Computed values

MoC (10-10) surface (space group #194), thickness t = 5.0 Å by PBE (remark: doubtful: it includes the strain energy of another functional's geometry) -> surface energy per unit area 2.30 J/m²
CaZn2Sb2 (space group P-3m1), (11-20) surface, 9.0 Å film by PBE -> ⟨d$_{NN}$⟩ 2.782 angstrom, geometric slab thickness excluding atomic radii 7.269 angstrom, minimum interatomic distance 2.667 angstrom
ferroelectric LiTaO$_3$ (space group #161), neutral Li-site vacancy ($\mathrm{V_{Li}}$), 40 atoms/cell by PBEsol -> total magnetic moment per cell 0.999 μB, max. atomic spin moment m$_s$ 0.105 μB
CuInSSe (space group #25), neutral Se-site vacancy ($\mathrm{V_{Se}}$), 32-atom cell, μ$_i$ = μ$_i$(pure element) by SevenNet-0 (machine-learned potential) -> energy of formation 1.72 eV
Si2CGe (space group P3m1), (11-20) surface, 8.7 Å film by PBE -> surface energy per unit area 0.23 J/m²
SnGeBi$_4$Se$_8$, ultrathin sheet by r2SCAN (remark: doubtful) -> ionization energy 5.84 eV
InSe (space group #160), ultrathin sheet, 3 layers thick by LDA -> ionization energy 5.69 eV
HfTiO4 (space group Pc), (010) surface, 9.4 Å film by PBE -> electron affinity (EA) 4.66 eV
WMoS$_2$Te$_2$ (space group #156) by r²SCAN+rVV10 -> calculated widest DOS gap near the Fermi level E$_F$ 0.495 eV, calculated ε(lowest unoccupied) − ε(highest occupied) 0.495 eV
MnFeNi$_2$ (space group #99) by PET-OMat-S (machine-learned potential) -> single-crystal elastic constant C44 117.0 GPa, ν (Hill average) 0.256, longitudinal acoustic velocity (polycrystalline average) 5.244 km s⁻¹, polycrystalline shear wave velocity 3.003 km s⁻¹, Debye temperature Θ$_D$ from the average sound velocity 445.5 K
In$_3$AlGa$_2$P$_3$As$_3$ (010) surface (space group #8), thickness t = 12.2 Å by r²SCAN+D3(BJ) (remark: doubtful: it includes the strain energy of another functional's geometry) -> surface energy per unit area 0.70 J/m²
InGaP$_2$ (space group #156), neutral In-site vacancy ($\mathrm{V_{In}}$), 36-atom cell, μ$_i$ = μ$_i$(pure element) by PET-OMat-S (machine-learned potential) -> energy of formation 3.65 eV
BN (space group #187), ultrathin sheet, 4 layers thick by r²SCAN+rVV10 -> calculated direct band gap 5.083 eV [measured: BN (hexagonal (layered), P63/mmc): smallest direct gap 6.42 eV (film, 300 K, photocurrent excitation spectroscopy)]
corundum (Al$_2$O$_3$) by LDA -> theoretical density 4.043 g/cc, ⟨d$_{NN}$⟩ 1.849 angstrom, a 4.740 angstrom, unit cell dimension c 12.91 angstrom, average distance d$_{avg}$ from Al to the 6 nearest atoms 1.904 angstrom [measured: density 3.99 g/cm³ (hexagonal-rhombohedral, ceramic), a = 4.758, c = 12.991 Å (sapphire, 298 K)]
Ga$_4$Te$_2$SeS (space group #6), ultrathin sheet, 2 layers thick by PBE+D3(BJ) -> ⟨d$_{NN}$⟩ 2.474 angstrom, thickness excluding van der Waals radii 13.26 angstrom, mean spacing of neighbouring layers 8.133 angstrom
SbNbSe$_4$ (space group #10), ultrathin sheet, 2 layers thick by PBE+D3(BJ) -> cleaving energy 0.45 J/m²
Au$_2$Cu (0001) surface (space group #164), thickness t = 6.7 Å by PBE -> ⟨d$_{NN}$⟩ 2.686 angstrom, geometric slab thickness excluding atomic radii 4.191 angstrom, minimum interatomic distance 2.686 angstrom
Mo$_3$S$_4$Te$_2$, neutral S-site vacancy ($\mathrm{V_{S}}$) (site 3 of 4) in a sheet, 27 atoms/cell by HSE06 -> calculated widest DOS gap near the Fermi level E$_F$ 1.156 eV, calculated ε(lowest unoccupied) − ε(highest occupied) 1.156 eV
epsilon-MoO$_3$, ultrathin sheet, 1 monolayer by rev-vdW-DF2 -> directional harmonic mean hole mass ⟨1/m$_h$*⟩⁻¹ 1.201 m0
Ni$_3$In$_2$Bi$_2$ (001) surface (space group #12), thickness t = 10.2 Å by PET-OMat-S (machine-learned potential) -> surface energy per unit area 0.68 J/m²
CdZnO$_2$ (space group #31), neutral O interstitial ($\mathrm{O_{i}}$), 32-atom cell, μ$_i$ = μ$_i$(pure element) by r²SCAN+rVV10 (remark: doubtful: it includes the strain energy of another functional's geometry) -> energy of formation 1.26 eV
Cs$_2$SiF$_6$ (110) surface (space group #225), thickness t = 9.4 Å by PBEsol -> surface energy per unit area 0.16 J/m²
Ga2TeSe (space group P-6m2), Bi substituting for Te, 1 in 8 by PBE+D3(BJ) (remark: doubtful) -> total magnetic moment per cell 0.444 μB, max. atomic spin moment m$_s$ 0.074 μB
GaSn (space group #119), Zn dopant on a Sn site ($\mathrm{Zn_{Sn}}$), substitution level 1/16 by r2SCAN -> density of states within about 0.4 eV of the Fermi energy 0.524 states/eV per atom